Calculated properties

CrNiO4 (Cmcm, No. 63) was studied in r2SCAN meta-GGA, where its net magnetic moment μ equals 0.00 μB per atom.
CsGe4Nb16Te16 (P4/m, No. 83) was studied in DFT (PBEsol), where its mean atomic volume equals 28.3 Å^3/atom.
Within r2SCAN meta-GGA, Hf6Ta3Sn4C6 (P63/mmc) is found to have a heat of formation of -0.75 eV atom⁻¹.
Within DFT (PBEsol), Be3Cu2B (R-3m, No. 166) is found to have a mean atomic volume of 8.2 Å^3/atom.
MoFe2Si (Fm-3m, No. 225) was studied in r2SCAN meta-GGA, where its heat of formation equals -0.06 eV atom⁻¹.
Within DFT (PBEsol), Ni7FeVZr7As8 (Pm, No. 6) is found to have a mean atomic volume of 14.7 Å^3/atom.
Within r2SCAN meta-GGA, the (021) face of Ga2NiSc (Cmcm, No. 63) (no spin) is found to have a specific surface energy of 1.62 J/m².
Within r²SCAN+rVV10, the (311) face of BiS2 (C2/m, No. 12) is found to have a specific surface energy of 0.49 J/m².
Pr3KC2Te3 (C2221, No. 20) was studied in r²SCAN+rVV10, where its shear elastic modulus equals 21 GPa and its modulus of elasticity in tension equals 52 GPa.
The (100) surface of IrPtB (Pnma) was studied in r²SCAN+rVV10, where its WF equals 5.48 eV.
Within HSE06 hybrid DFT, K2VO3 (Cmce) is found to have a calculated band gap of 2.80 eV.
Hg2SO3F4 (P21/c, No. 14) was studied in HSE06+D3, where its calculated min. direct gap equals 3.03 eV, its calculated band-gap energy (incl. SOC) equals 2.82 eV, its D_calc equals 6.61 g/cm3 and its formation energy with respect to competing phases equals 25 meV atom⁻¹.
Within r2SCAN meta-GGA, Al3GaAuCu3O8 (R-3m, No. 166) is found to have a net magnetic moment μ of 0.00 μB per atom.
orthorhombic perovskite AlScO3 (gap: G0W0, wavelength: 193, thickness: 500) was studied in r²SCAN with independent particles and G0W0's gap, at 193 nm, where its n at 193 nm (for ħω < direct E_g) equals 2.16 and its birefringence Δn at 193 nm for a photon energy below the direct gap equals 0.080.
Within r2SCAN meta-GGA, Pd5Sb (C2/m, No. 12) is found to have a D_calc of 11.38 g/cm3, a formation energy with respect to competing phases of -11 meV atom⁻¹, an energy of cohesion of 4.16 eV atom⁻¹ and a DOS(E_F) of 0.47 per eV per atom.
Within an optimally tuned hybrid with spin-orbit coupling, ZrCuCsSe2S (Cmcm, No. 63) is found to have a calculated band gap of 1.50 eV.
The (0001) face of Hg4Hf3C2 (P-3m1, No. 164) was studied in r2SCAN meta-GGA, where its WF equals 4.36 eV.
Within r2SCAN meta-GGA, CsTi2As2O (Pmmn) is found to have a heat of formation of -1.42 eV atom⁻¹.
Within r2SCAN meta-GGA, Ti3Sc2Ge4 (Pnma, No. 62) is found to have a heat of formation of -0.86 eV atom⁻¹.
Pd3Al4Ge (R3m) (pH: 7) was studied in a Pourbaix diagram (r²SCAN, with tabulated energies of ions and oxides), where its aqueous decomposition free energy ΔG_pbx at 1.23 V and pH 7 equals 4.52 eV atom⁻¹, its mole fraction of constituent elements other than O and H leached or evolved as gas at 1.23 V, pH 7 equals 0.00 % and its PBR based on oxygen-containing solid products (pH 7, 1.23 V) equals 2.0.
Within r²SCAN+rVV10, SnTeO4F2 (P21/c, No. 14) is found to have a D_calc of 6.11 g/cm3, a formation energy with respect to competing phases of 56 meV atom⁻¹ and an energy of cohesion of 4.04 eV atom⁻¹.
Within r²SCAN+rVV10, Y2CI2 (P-3m1, No. 164) is found to have a shear elastic modulus of 23 GPa and a modulus of elasticity in tension of 58 GPa.
Within r2SCAN meta-GGA, Ag3HgAsO4Te (P213, No. 198) is found to have a D_calc of 7.69 g/cm3 and an energy of cohesion of 3.21 eV atom⁻¹.
ZnCu2SiSe3S (Cm, No. 8) was studied in r2SCAN meta-GGA, where its net magnetic moment μ equals 0.00 μB per atom.
The (110) face of VNb3Ta2Cu7O18 (C2/m, No. 12) was studied in r2SCAN meta-GGA, where its specific surface energy equals 0.60 J/m².
Cs2TlBiTe3 (P213) was studied in r²SCAN+rVV10, where its mean atomic volume equals 43.9 Å^3/atom.
Within revTPSS, Cr2Si (I4/mmm, No. 139) is found to have a heat of formation of -0.30 eV atom⁻¹.
Within r2SCAN meta-GGA, the (130) surface of YHf2ZrN5 (Cmcm) is found to have a specific surface energy of 1.59 J/m².
CuAgSe (Cmcm, No. 63) was studied in r2SCAN meta-GGA, where its D_calc equals 6.92 g/cm3, its formation energy with respect to competing phases equals 42 meV atom⁻¹ and its energy of cohesion equals 3.21 eV atom⁻¹. Experimentally, CuAgSe (eucairite) has a density of 7.7 g/cm³.
Y2Ca3Ge5 (Cmcm, No. 63) was studied in r2SCAN meta-GGA, where its formation energy with respect to competing phases equals 8 meV atom⁻¹ and its DOS(E_F) equals 0.30 per eV per atom.
Within r2SCAN meta-GGA, TcYBa2O6 (Fm-3m, No. 225) is found to have a maximum local moment m_max of 1.13 Bohr magnetons, a volume magnetization μ_0M of 0.16 T, an absolute DOS spin polarization at E_F of 100 % and an E(lowest non-FM order) − E(FM) of 16 meV per magnetic atom.
Ti3BO (Cmcm, No. 63) was studied in r2SCAN meta-GGA, where its D_calc equals 4.94 g/cm3, its formation energy with respect to competing phases equals 18 meV atom⁻¹, its energy of cohesion equals 6.15 eV atom⁻¹ and its DOS(E_F) equals 0.62 per eV per atom.